| compound | space group | experimental value | method | volume [Å³/atom] |
|---|---|---|---|---|
| Co2Ni | Cmcm | - | DFT-r2SCAN | 11 |
| HgCl2 | P4_2/mnm | HgCl2 (Pnma): volume 27.37 Å³/atom (diffraction) | DFT-r2SCAN | 29 |
| W3Re4Ir | P-6m2 | - | DFT-r2SCAN | 15 |
| DyCdGa | P-62m | - | DFT-r2SCAN | 22 |